HfSiSe (space group P4/nmm), +2% biaxial strain in the (001) plane by PBE+D3(BJ)-ATM+SOC => computed VBM–CBM gap 0.00 eV
ordered W₀.₅Mo₀.₅Se₂, two-dimensional structure, ε_biax = +1% in plane by Stillinger-Weber (force field) (remark: without LO-TO splitting) => highest optical phonon frequency at Γ 392 cm⁻¹
In₂NP (space group P3m1, No. 156) by HSE06 => computed VBM–CBM gap 0.00 eV
gallium monoarsenide, biaxial ε_∥ = +0.75%, (110) plane by GFN1-xTB (tight binding) => lowest zone-center optical phonon frequency (negative if imaginary) 206.6 cm⁻¹
ordered ZnS₀.₅Te₀.₅ (space group R3m, No. 160), (0001) plane strained biaxially by +1.6%, remaining dimensions unchanged by PBE+D3 (remark: without LO-TO splitting) => highest optical phonon frequency at Γ 298 cm⁻¹
CrN₂Zr (space group P4/mmm, No. 123) by revPBE => electronic DOS in a window of about ±0.2 eV centered on the Fermi energy 0.344 states/eV per atom, Fermi-surface average of v_F 5.883 10⁵ m/s, spin polarization near E_F 17.71 %, highest spin moment of any atom 2.639 μB
niobium oxide trichloride (space group P4₂/mnm, No. 136), external pressure of 3 GPa by HSE06@PBE => computed VBM–CBM gap 3.89 eV
ordered Ge₀.₅Si₀.₅O₂ (space group Cmmm, No. 65) by PBE (remark: without LO-TO splitting) => highest optical phonon frequency at Γ 846 cm⁻¹
indium mononitride (space group P6₃/mmc, No. 194) by rev-vdW-DF2 => cell volume per atom 13.5 A^3/atom [measured: InN (P63mc): volume = 15.39 Å³/atom (diffraction)]
ordered PtSn₀.₅Si₀.₅ (space group Pmc2₁, No. 26) by PET-MAD-S 1.6 (machine-learned potential) => cell volume per atom 17.8 A^3/atom
ordered Hf₀.₇₅Zr₀.₂₅S₁.₇₅Se₀.₂₅ (space group Cm, No. 8), uniaxially strained by +1.2% along [010] by PBE+D3(BJ) => cell volume per atom 22.1 A^3/atom
L12 Fe3Ni (space group Pm-3m), +1% uniaxial strain along [001] by PBE => electronic DOS in a window of about ±0.2 eV centered on the Fermi energy 1.279 states/eV per atom, Fermi-surface average of v_F 2.801 10⁵ m/s, spin polarization near E_F -11.25 %, highest spin moment of any atom 2.268 μB
Ga3AlO6 (space group Cm), -0.8% uniaxial strain along [010] by PBE => cell volume per atom 10.6 A^3/atom
CoFe₄ (space group Fmmm, No. 69), biaxial ε_∥ = +2%, (001) plane by EAM (force field) => cell volume per atom 11.9 A^3/atom
silicon(IV) oxide (space group I4₁/amd, No. 141) by r2SCAN+D3(BJ) (remark: doubtful: it includes the strain energy of another functional's geometry) => relative energy vs. the P3221 polymorph 175.4 meV atom⁻¹
Ag₃Ga₃TaY (space group P4̄m2, No. 115), biaxial ε_∥ = +1.5%, (110) plane by r2SCAN => perpendicular strain ε_⊥ along the (110) normal -1.381 %
ordered AlAs₀.₇₅Sb₀.₂₅ (space group Cm, No. 8), biaxial ε_∥ = +1.5%, (010) plane by GFN1-xTB (tight binding) => cell volume per atom 23.0 A^3/atom
chromous fluoride (space group P2₁/c, No. 14), (100) plane strained biaxially by +2.4%, remaining dimensions unchanged by PBE+D3(BJ) => lowest zone-center optical phonon frequency (negative if imaginary) 67.63 cm⁻¹
GaInO₃ (space group P6₃/mmc, No. 194), lattice parameters set to ScInO₃ values by LDA => computed min. direct gap 1.207 eV [measured: unstrained GaInO3 (β-Ga2O3 type, C2/m): band gap = 3.3 eV (approximate)]
Al4P2AsSb (space group Pmm2), -3% biaxial strain in the (010) plane by PBEsol => longest Al–X distance (X = first-shell neighbor) 2.603 angstrom, perpendicular strain ε_⊥ along the (010) normal 2.228 %
CrTiCN (space group R3m) by revTPSS (remark: not the ground state; doubtful) => cell volume per atom 9.3 A^3/atom
titanium(IV) oxide (space group P4₂/nmc, No. 137), external pressure of 2 GPa by PBEsol => computed VBM–CBM gap 2.46 eV [measured: TiO2 (TiO2(B)): band gap = 3.0 eV (n-type)]
HfSiO4 (space group P-6m2), -1.5% biaxial strain in the (0001) plane by AM05 => electron band mass 0.67 m₀
ordered Ge₀.₇₅Si₀.₂₅ (space group C2/m, No. 12), biaxial ε_∥ = -1%, (001) plane by PET-MAD-S 1.6 (machine-learned potential) => cell volume per atom 21.9 A^3/atom
ordered Ge₀.₂₅Sn₀.₇₅S₁.₂₅Se₀.₇₅ (space group Pm, No. 6), (001) plane strained biaxially by +1.6%, remaining dimensions unchanged by PBE+D3(BJ) => ΔE vs. the undeformed cell 5.172 meV atom⁻¹, average in-plane normal stress (+ tensile, − compressive) 2.288 GPa
CaAu2In (space group Fm-3m) by AM05 (remark: without LO-TO splitting) => highest optical phonon frequency at Γ 203 cm⁻¹
MoS₆W₂, two-dimensional structure, ε_biax = +1% in plane by HSE06 => CBM depth below vacuum 3.90 eV
Ge₂S₅Sb₂ (space group P3̄m1, No. 164) by HSE06 => computed min. direct gap 0.693 eV
Mg₃PbS₄ (space group R3m, No. 160), external pressure of 2 GPa by PBE => electron band mass 0.79 m₀
Ga₅P₄Pb (space group R3m, No. 160) by SevenNet-0 (machine-learned potential) (remark: without LO-TO splitting) => highest optical phonon frequency at Γ 322 cm⁻¹
O₆Sr₂TeZn (space group C2/m, No. 12) by SevenNet-0+D3(BJ) (machine-learned potential) => formation energy per atom -2.15 eV per atom
MgAl2H8, sheet, +0.5% biaxial strain in its plane by HSE06 => computed min. direct gap 6.084 eV